Simulation summary

ZrCuGe in P4/nmm, No. 129 by vdW-DF2 (remark: doubtful: it includes the strain energy of another functional's geometry) -> ΔH_f -0.31 eV per atom
η-AuSn4 in Ccce, No. 68 by MS-PBEl -> ΔH_f -0.12 eV per atom; vs measured: AuSn4 (η, Aea2): formation enthalpy -38.7 kJ/mol (273 K)
VCrB4 in Pmma, No. 51 by DFT-r2SCAN -> ΔH_f -0.56 eV per atom
Ta2W3Ti2 in R-3m, No. 166 by SCAN+rVV10 -> ΔH_f -0.01 eV per atom
PbHg3Te4 in Amm2, No. 38 by vdW-DF -> ΔH_f -0.17 eV per atom
MgZr3As in Pm-3m, No. 221 by vdW-DF-cx -> ΔH_f 0.01 eV per atom
AgAlS2 in Pna21, No. 33 by TM (remark: doubtful: it includes the strain energy of another functional's geometry) -> ΔH_f -0.73 eV per atom
CrPt2Cu in P4/mmm, No. 123 by DFT-HSE06 -> ΔH_f -0.40 eV per atom
Fe2TeSe6 in P42/mnm, No. 136 by DFT-r2SCAN -> ΔH_f -0.01 eV per atom
Zr2SSe3 in P-1, No. 2 by PET-MAD-S 1.6 (machine-learned potential) (remark: doubtful: it includes the strain energy of another functional's geometry) -> ΔH_f -1.64 eV per atom
Ruddlesden-Popper Sr2TiO4 in I4/mmm by DFT-PBEsol -> ΔH_f -3.18 eV per atom; vs measured: formation enthalpy -2288 kJ/mol (298 K, Kubaschewski's thermochemical tables)
Nb8Rh in I4/mmm, No. 139 by DFT-r2SCAN -> ΔH_f -0.16 eV per atom